DFT results

With GGA-PBEsol, we obtain for Ga3P2Sb in I-4m2 an atomic volume of 22.7 A^3/atom.
Calculations on RuPdSi in F$\bar{4}$3m with r2SCAN+rVV10 yield an electronic density of states near the Fermi level (within about 0.2 eV) of 0.643 states/eV per atom and an average electron speed at the Fermi level of 5.509 10⁵ m/s.
With r2SCAN+SOC, we obtain for V$_{2}$Rh in Fd$\bar{3}$m (lattice fixed to that of Fe$_{2}$Rh) an electronic density of states near the Fermi level (within about 0.2 eV) of 0.493 states/eV per atom.
Calculations on MgAg$_{2}$SnTe$_{4}$ in I$\bar{4}$ (under uniaxial strain of +2.4% in the [100] direction, other dimensions fixed) with HSE yield an avg. NN distance r$_{NN}$ of 2.805 angstrom, a minimum first-shell coordination distance d$_{min}$ of Mg of 2.818 angstrom and a maximum first-shell bond length around magnesium of 2.820 angstrom.
Calculations on In$_{2}$TeSe in R3m with PBEsol+D3 yield an elastic stiffness constant C$_{44}$ of 13.19 GPa and a ν (Hill average) of 0.290.
Calculations on MoTaSe$_{4}$ in P$\bar{6}$m2 with SCAN yield an electronic density of states near the Fermi level (within about 0.2 eV) of 0.414 states/eV per atom.
Calculations on Hg3ZnSe4 in R3m (+2% biaxial strain in the (11-20) plane, other dimensions held) with GGA-PBEsol yield a lowest Γ-point phonon frequency excluding acoustic modes (imaginary reported as negative) of 22.17 cm⁻¹.
With GGA-PBEsol, we obtain for Bi$_{4}$TeSO$_{12}$ in C222 (remark: doubtful: the cell and its end members may not have kept one structure) a mixing enthalpy with respect to Ccce Bi$_{2}$TeO$_{6}$ and Ccce Bi$_{2}$SO$_{6}$ of 24.41 meV/atom.
Calculations on WRuIrRh in Pmmm with SevenNet-0 (machine-learned potential) (remark: without LO-TO splitting) yield a highest Γ-point phonon frequency of 153 cm⁻¹.
With HSE, we obtain for Sc$_{6}$NiRu$_{2}$Ir$_{3}$ in C2/m an atomic volume of 16.2 A^3/atom.
Calculations on Ag$_{4}$Al$_{3}$ in Immm ((001) plane strained biaxially by +2%) with vdW-DF-cx yield an electronic density of states near the Fermi level (within about 0.2 eV) of 0.286 states/eV per atom.
Calculations on YSi$_{2}$NbO$_{8}$ in I$\bar{4}$m2 with r²SCAN yield an elastic stiffness constant C$_{13}$ of 137.3 GPa, an elastic stiffness constant C$_{33}$ of 484.7 GPa, an elastic stiffness constant C$_{44}$ of 95.34 GPa, a ν (Hill average) of 0.298, a polycrystalline longitudinal sound velocity of 8.688 km/s and a v$_{t}$ (polycrystal) of 4.658 km/s.
Calculations on Zn$_{3}$Ge$_{3}$P$_{3}$SbAs$_{2}$ in Cm with SG4 yield an electronic density of states near the Fermi level (within about 0.4 eV) of 0.086 states/eV per atom and a mixing enthalpy with respect to R3m ZnGePAs and R3m ZnGePSb of -0.255 meV/atom.
With MACE-MPA-0 (machine-learned potential), we obtain for CaCu4As2 in R-3m a ΔH$_{f}$ of -0.35 eV/atom.
With GGA-PBEsol, we obtain for Ge3C in Imm2 a ΔH$_{f}$ of 0.42 eV/atom.
With HSE, we obtain for Pt6In2N in Fm-3m an atomic volume of 15.5 A^3/atom.
Calculations on Mn$_{2}$CoGa in F$\bar{4}$3m (biaxially strained by +2.4% in the (111) plane, cell otherwise fixed) with DFT-LDA yield a magnetic moment of 1.96 μB per atom. Measurements on Mn2CoGa (F-43m) find a net moment of 0.512 μB/atom (at 2 K, by magnetometry, on a single crystal).
Calculations on zinc monosulfide (ZnS) in P3m1 ((11$\bar{2}$0) plane strained biaxially by -1%) with r²SCAN yield an atomic volume of 19.3 A^3/atom. Experiment gives unstrained ZnS (8-layer polytype, P63mc) a volume of 19.71 Å³/atom (diffraction).
With GLLB-SC, we obtain for Ti2Ge3C5 in P3m1 (remark: doubtful) an electron band mass of 1.13 m_0.
With HSE06+D3(BJ), we obtain for triclinic SnHfTe4 in P-1 a computed energy gap of 0.00 eV.
With MACE-MPA-0 (machine-learned potential), we obtain for MgBeSbH in P3m1 an atomic volume of 15.7 A^3/atom.
With PET-MAD-S 1.6 (machine-learned potential), we obtain for CaLaIrGa in Amm2 a ΔH$_{f}$ of -0.69 eV/atom.
With GGA-PBEsol, we obtain for Ti2Se in P63/mmc (-2.4% biaxial strain in the (0001) plane) a computed energy gap of 0.00 eV.
With PBEsol+SOC, we obtain for MnFe$_{2}$In in Fm$\bar{3}$m a magnetic moment of 0.51 μB per atom.
With r²SCAN, we obtain for InAuO$_{2}$ in P6$_{3}$/mmc (remark: without LO-TO splitting) a highest Γ-point phonon frequency of 672 cm⁻¹.
Calculations on Ti$_{2}$CO in R3m with RPA@r2SCAN yield a ΔH$_{f}$ of -1.82 eV/atom.
Calculations on HfTaSi in P4/nmm with GGA-PBEsol (remark: without LO-TO splitting) yield a highest Γ-point phonon frequency of 369 cm⁻¹.
With r²SCAN, we obtain for LaBiAl2O6 in Imm2 (+3% uniaxial strain along [100], other dimensions held) a computed minimum direct band gap of 4.067 eV.
With r²SCAN, we obtain for MnCoAl in P4/nmm a magnetic moment of 0.63 μB per atom.
Calculations on Pd$_{2}$CuZn in P4mm with GGA-PBEsol (remark: without LO-TO splitting) yield a highest Γ-point phonon frequency of 232 cm⁻¹.
With OFR2, we obtain for Nb$_{4}$CSb$_{2}$P in P$\bar{3}$m1 (lattice fixed to that of Zr$_{4}$CSb$_{2}$P) an electronic density of states near the Fermi level (within about 0.2 eV) of 0.542 states/eV per atom.
Calculations on Cu$_{3}$AgGe$_{2}$S$_{4}$Te$_{2}$ in P1 with MACE-MPA-0 (machine-learned potential) yield a shear modulus (VRH average) of 18.39 GPa, an E$_{VRH}$ of 49.10 GPa, a maximum zone-centre phonon frequency ω$_{max}$ of the modelled cell of 314.8 cm⁻¹, a mixing enthalpy with respect to Imm2 Ag$_{2}$GeS$_{2}$Te and Imm2 Cu$_{2}$GeS$_{2}$Te of 3.408 meV/atom, a ν (Hill average) of 0.335 and a polycrystalline longitudinal sound velocity of 3.822 km/s.